Simulation summary

Task: estimate the PBE+D3(BJ) result for bismuth tellurochloride (space group P63mc, hexagonal) (biaxially strained by +1.5% in the (0001) plane) (remark: doubtful).
Answer: ε(0) 25

Task: estimate the PET-MAD-S 1.6 (machine-learned potential) result for InGa2Al2Sb5 (space group R3m) (+2% biaxial strain in the (0001) plane).
Answer: average volume per atom 31 Å3/atom

Q: What does PET-OMAD-S (machine-learned potential) give for intermetallic Y2GaSn2Bi (space group Amm2, orthorhombic)?
A: The average volume per atom is 25 Å3/atom.

Task: estimate the r2SCAN result for intermetallic V12AlSn3 (space group Pmmm, orthorhombic) (biaxially strained by +0.75% in the (100) plane) (remark: doubtful).
Answer: electronic density of states near the Fermi level (within about 0.4 eV) 1.151 states/eV per atom

Q: What does rev-vdW-DF2 give for alpha-MnS (space group Fm-3m) (+2.4% biaxial strain in the (001) plane, other dimensions held) (remark: not the ground state)?
A: The electronic density of states near the Fermi level (within about 0.2 eV) is 0.577 states/eV per atom, the mean Fermi speed is 5.237 10⁵ m/s, the electron spin polarization in an energy window around EF is -11.35 %, the maximum spin magnetic moment on a single atom is 4.022 Bohr magnetons, the elastic strain energy is 9.400 meV atom⁻¹ and the half-trace of the in-plane stress tensor (compression negative) is 3.692 GPa.
Experiment gives unstrained MnS (α, Fm-3m) an ordered moment of 5 μB (for Mn, low temperature, neutron diffraction).

Q: What does PET-MAD-S 1.6 (machine-learned potential) give for Mg5STe4 (space group R3m, rhombohedral)?
A: The compression modulus is 38 GPa.

Q: What does PBEsol give for AuAgPb2 (space group Fm-3m)?
A: The electronic density of states near the Fermi level (within about 0.2 eV) is 0.396 states/eV per atom, the mean Fermi speed is 9.039 10⁵ m/s, the G_Hill is 8.46 GPa, the Young's modulus (Voigt–Reuss–Hill average) is 24.36 GPa, the second-order elastic constant C11 is 73.25 GPa and the second-order elastic constant C12 is 66.02 GPa.

Q: What does r2SCAN give for PtCo3GeSi3 (space group Pm, monoclinic) (+2.4% equibiaxial strain in (001), other strain components zero)?
A: The density of states at the Fermi level is 0.312 states/eV per atom, the elastic strain energy is 19.37 meV atom⁻¹ and the half-trace of the in-plane stress tensor (compression negative) is 9.657 GPa.

Q: What does PBE give for tetragonal barium titanate (space group P4mm, tetragonal) (+1% strain along the [100] axis, no transverse cell relaxation)?
A: The average electron effective mass is 0.67 m_0.
Experimentally, unstrained BaTiO3 (P4mm) has an electron mass of 6.5 m_e.

Q: What does r2SCAN give for silica (space group P41212, tetragonal) (under 4 GPa)?
A: The average volume per atom is 12 Å3/atom.
Experiment gives SiO2 (P41212) at ambient pressure a volume of 14.11 Å³/atom (10 K, diffraction).

Task: estimate the LDA result for BiSbSe2Te (space group R3m, rhombohedral) (biaxially strained by -1.5% in the (0001) plane).
Answer: calculated energy gap 0.2 eV
In experiments on unstrained BiSbSe2Te (phase not stated), the band gap is 0.3 eV (single crystal, approximate, bulk gap of topological insulator).

Q: What does PET-OMat-S (machine-learned potential) give for intermetallic TiMoRuAu (space group F-43m, cubic) (under 2 GPa)?
A: The average volume per atom is 16 Å3/atom.